crystal & space group & system & experimental value & method & result \\
\hline
FIrO47Si23 & Amm2 & - & - & r²SCAN0 & theoretical density 4.78 g/cm3; E_compound − E_competing phases 173 meV/atom \\
Co6InSnC2 & Fm-3m & - & - & DFT-r2SCAN & theoretical density 9.06 g/cm3; E_compound − E_competing phases 113 meV/atom; E_coh 4.81 eV atom⁻¹; density of states at the Fermi level 0.43 per eV per atom \\
TaRuSb & F-43m & - & - & r²SCAN+rVV10 & bulk modulus 197 GPa \\
Sc3Ni7B2 & Cmmm & (131) surface, no spin & - & DFT-r2SCAN & WF 4.08 eV \\
Sc7As3S6 & P-31m & (5-1-42) surface & - & DFT-r2SCAN & E_surf 0.76 J/m2 \\
MgPd2Pb2 intermetallic & P-3m1 & - & - & DFT-r2SCAN & heat of formation -0.36 eV atom⁻¹ \\
CaCu2 intermetallic & Imma & - & - & DFT-r2SCAN & theoretical density 5.09 g/cm3; E_coh 3.38 eV atom⁻¹; density of states at the Fermi level 0.364 per eV per atom \\
Mg2ZnO3 (magnesium zinc oxide) & Cmcm & - & - & DFT-r2SCAN & electron DOS mass 0.33 m0; DOS effective mass md* for holes 3.93 m0; minimum CB to CB+1 separation ΔE_min around the CBM 2.53 eV; electron effective mass in the lightest direction 0.32 m0; maximum directional electron effective mass 0.35 m0; energy of the lowest opposite-spin conduction state above the conduction band minimum 0.00 eV \\
Cl2O3Si2 & I213 & - & - & r²SCAN+rVV10 & heat of formation -2.47 eV atom⁻¹ \\
monazite-type yttrium orthophosphate & - & - & YPO4 (zircon, I41/amd): bulk modulus = 149 GPa (300 K, synchrotron powder XRD) & DFT-r2SCAN & bulk modulus 136 GPa \\
Ag11Be2Al11Te24 (silver beryllium aluminum telluride) & C2 & - & - & HSEsol & V/N 29.1 Å3/atom \\
LaPdPt2 intermetallic & R-3m & - & - & DFT-PBEsol & magnetic moment 0.00 Bohr magnetons per atom \\
Hf5Mo3O19 (hafnium molybdenum oxide) & P-1 & (100) surface, on: cation & - & DFT-r2SCAN & energy change upon H2O adsorption on a metal or metalloid ion -1.20 eV; energy change upon NH3 adsorption on a metal or metalloid ion -1.51 eV; H2O adsorption energy minus NH3 adsorption energy on a metal/metalloid cation 0.30 eV \\
RbDyS2 (rubidium dysprosium sulfide) & R-3m & - & - & r²SCAN+rVV10 & bulk modulus 50 GPa \\
CsCuLa2Se3Te & Cmcm & - & - & r²SCAN+rVV10 & magnetic moment 0.00 Bohr magnetons per atom \\
AgIn14S16SbSe16Sr8 & Pm & - & - & HSEsol & magnetic moment 0.00 Bohr magnetons per atom \\
As2BaLa4SSe2 & I4/mmm & - & - & r²SCAN+rVV10 & magnetic moment 0.00 Bohr magnetons per atom \\
C6Cl4Sb2Ti9 & C2/m & - & - & DFT-r2SCAN & magnetic moment 0.00 Bohr magnetons per atom \\
AsBGe14Ni16 & Pm & - & - & DFT-r2SCAN & theoretical density 8.11 g/cm3; E_compound − E_competing phases 42 meV/atom; E_coh 4.53 eV atom⁻¹; density of states at the Fermi level 0.31 per eV per atom \\
CsSi3P2 & C2/m & - & - & r²SCAN+rVV10 & weighted surface energy of the Wulff shape 0.52 J/m2; fraction of the Wulff shape covered by the predominant {hkl} family 59 %; flatness of the equilibrium crystal shape 2.73; elongation of the equilibrium morphology 1.1; equilibrium morphology sphericity 0.75; ΔEf (5 nm particle) -0.204 eV atom⁻¹ \\
AgScTe2 (silver scandium telluride) & P3m1 & neutral silver vacancy (VAg) & - & r²SCAN+rVV10 & net moment change per monovacancy (ΔM_vac) 0.00 μB \\
AgAl5Se6Te2 & P2 & - & - & r²SCAN+rVV10 & heat of formation -0.78 eV atom⁻¹ \\
Co2NiGa & F-43m & - & - & DFT-r2SCAN & theoretical density 8.88 g/cm3; density of states at the Fermi level 0.533 per eV per atom \\
Au2S3Si & Cmce & - & - & r²SCAN+rVV10 & magnetic moment 0.00 Bohr magnetons per atom \\